Zn2Al2S5 [P2_1], temperature: 300, bands: hse06, carriers: electrons, doping: 19
functional: AMSET without the carriers' screening of phonons (r2SCAN's bands fitted to HSE06's, without spin-orbit coupling)
mobility of electrons at 300 K by AMSET: 166 cm²/(V s)
mobility of electrons at 300 K by AMSET along the second-best axis: 163 cm²/(V s)
share of polar phonons in the pure crystal's scattering of electrons at 300 K: 94 %
rate at which polar phonons scatter electrons in the pure crystal at 300 K: 34.5 per ps
mobility with 10¹⁹ electrons per cm³ at 300 K by AMSET: 70 cm²/(V s)
conductivity with 10¹⁹ electrons per cm³ at 300 K by AMSET: 112 S/cm

LaCF [C2/m]
functional: rev-vdW-DF2
net moment: 0.00 μB/atom

Ti3GaN [Pm-3m]
functional: r²SCAN
net moment: 0.00 μB/atom

TlIn5Se7 [P21/m]
functional: r2SCAN+rVV10
volume: 26.1 Å³/atom
experiment: volume = 25.80 Å³/atom (diffraction)

SnGeO4 [Cmmm], (110)-oriented surface
functional: r²SCAN
surface energy: 1.29 J/m2

ThRh5As2 [Immm]
functional: r²SCAN
net moment: 0.00 μB/atom

TiSn2O4 [P4_2/mbc]
functional: r2SCAN0
volume: 15.1 Å³/atom

SrLaGaO4 [Cmcm]
functional: HSE
computed band gap: 4.85 eV

Rb2AgCrCl6 [P-3m1]
functional: HSE
computed band gap: 3.28 eV

ZnBe2Te3 [Imm2], temperature: 300
functional: r2SCAN+rVV10
lattice thermal conductivity along c at 300 K by the Boltzmann equation in r2SCAN: 19.99 W/(m K)

YInS3 [P2_1/m]
functional: HSE
computed least direct gap: 3.08 eV
computed band gap with spin-orbit coupling: 3.07 eV
density: 3.52 g/cm³
energy above competing phases: 37 meV/atom

ScPt2Si [Cmcm]
functional: Eliashberg theory (on r2SCAN's linear response, with PBEsol's spin-orbit correction)
Sommerfeld coefficient γ in r2SCAN, with any correction for spin-orbit coupling: 3.13 mJ/(mol K²)
superconducting temperature by anisotropic Eliashberg theory in r2SCAN, with any correction for spin-orbit coupling: 0.3 K
electron-phonon coupling λ: 0.365
superconducting temperature by isotropic Eliashberg theory in r2SCAN, with any correction for spin-orbit coupling: 0.0 K
product of λ and the phonons' mean square energy in r2SCAN, with any correction for spin-orbit coupling: 135 meV²
logarithmic mean energy of the phonons that couple: 12.0 meV